Simulation summary

| formula | symmetry | theory | volume per atom [Å3/atom] | measured |
|---|---|---|---|---|
| orthorhombic Pd1 Sb1 Zr1 | Pnma, no. 62 | r2SCAN | 19.7 | volume 19.17 Å³/atom (diffraction) |
| tetragonal Ir1 Os1 P2 Th1 | P4/nmm, no. 129 | r2SCAN | 16.7 | - |
| tetragonal Cu1 Li1 Se1 | P4/nmm, no. 129 | r2SCAN | 16.6 | - |
| NaRaAl4O6N | P63mc | PBEsol | 12.6 | - |
| hexagonal Co1 Ge2 Mn2 | P6̄m2, no. 187 | r2SCAN | 14.6 | - |
| LiZn2GaO4 | I-4 | r2SCAN+rVV10 | 11.1 | - |
| hexagonal B2 Ir3 Y1 | P6/mmm, no. 191 | r2SCAN+rVV10 | 13.3 | B2 Ir3 Y1 (C2/m): volume 13.18 Å³/atom (diffraction) |
| fluorite-type NiSi₂ | - | PBE | 13.5 | volume 13.17 Å³/atom (diffraction) |
| rhombohedral Ag3 Bi2 K3 | R3̄m, no. 166 | r2SCAN+rVV10 | 31.0 | - |
| tetragonal Ca2 Ge2 O1 S6 Zn1 | P4̄2₁m, no. 113 | r2SCAN | 21.5 | - |
| Ca2Ru3IrSi4 | P42/mcm | r2SCAN | 16.8 | - |
| orthorhombic Ba2 Br2 O1 | Ibam, no. 72 | r2SCAN | 31.8 | - |